Sc5NiSi2 [Ima2] by r²SCAN => largest atomic moment 0.07 μB, magnetisation 0.04 T, size of the spin polarisation at Fermi level 24 %, lead of parallel spins over the best other order 1 meV per magnetic atom
FeSrNaH6 [F-43m] by r²SCAN => largest atomic moment 0.83 μB, magnetisation 0.00 T, lead of parallel spins over the best other order -1 meV per magnetic atom
Cu2YBa2TlO7 [P4/mmm] by r²SCAN => largest atomic moment 0.49 μB, magnetisation 0.00 T, lead of parallel spins over the best other order -56 meV per magnetic atom; vs measured: ordered moment = 0.52 μB (for Cu, at a low temperature, by neutron scattering)
Mn3Cu4O8 [C2/m] by GGA-PBE => largest atomic moment 2.43 μB, magnetisation 0.00 T, lead of parallel spins over the best other order -4 meV per magnetic atom
MnBaSbAs [Imm2] by r²SCAN => largest atomic moment 4.06 μB, magnetisation 0.00 T, lead of parallel spins over the best other order -381 meV per magnetic atom
MnCrO3(OH) [Pm] by r²SCAN => largest atomic moment 2.45 μB, magnetisation 0.00 T, lead of parallel spins over the best other order -37 meV per magnetic atom
BeMnNb [Imma] by r²SCAN => largest atomic moment 2.73 μB, magnetisation 0.00 T, size of the spin polarisation at Fermi level 0.0 %, lead of parallel spins over the best other order -259 meV per magnetic atom
Co2NaAs3O10 [P-1] by r2SCAN+U => largest atomic moment 2.62 μB, magnetisation 0.00 T, lead of parallel spins over the best other order -4 meV per magnetic atom
Cd2EuP2 [P-3m1] by r²SCAN => largest atomic moment 6.83 μB, magnetisation 0.70 T, size of the spin polarisation at Fermi level 99 %, lead of parallel spins over the best other order 2 meV per magnetic atom; vs measured: saturation moment per atom = 1.38 μB (trigonal CaAl2Si2-type, 1.8 K, magnetometry)
Fe2OsC6N6 [P-31m] by r²SCAN => largest atomic moment 3.39 μB, magnetisation 0.00 T, lead of parallel spins over the best other order -5 meV per magnetic atom
MnTaO4 [P2/c] by GGA-PBE => largest atomic moment 3.12 μB, magnetisation 0.00 T, lead of parallel spins over the best other order -17 meV per magnetic atom
V4NaO10 [P2_1/c] by r2SCAN+U (remark: the magnetic order is undecided) => largest atomic moment 0.56 μB, magnetisation 0.00 T, lead of parallel spins over the best other order 0.0 meV per magnetic atom
FeTiO3 [P-1] by r2SCAN+U+rVV10 => largest atomic moment 3.41 μB, magnetisation 0.00 T, lead of parallel spins over the best other order -3 meV per magnetic atom; vs measured: FeTiO3 (ilmenite, R-3): ordered moment = 4 μB (for Fe)
LaRhSi [P4/nmm] by r2SCAN+rVV10 => largest atomic moment 0.06 μB, magnetisation 0.03 T, size of the spin polarisation at Fermi level 70 %, lead of parallel spins over the best other order 4.5 meV per magnetic atom
Co2Ce3B2N3 [I4/mmm] by r²SCAN => largest atomic moment 0.60 μB, magnetisation 0.19 T, size of the spin polarisation at Fermi level 67 %, lead of parallel spins over the best other order 11 meV per magnetic atom
AlTlMn2Zr2 [Cmcm] by GGA-PBE => largest atomic moment 2.75 μB, magnetisation 0.00 T, size of the spin polarisation at Fermi level 0.0 %, lead of parallel spins over the best other order -52 meV per magnetic atom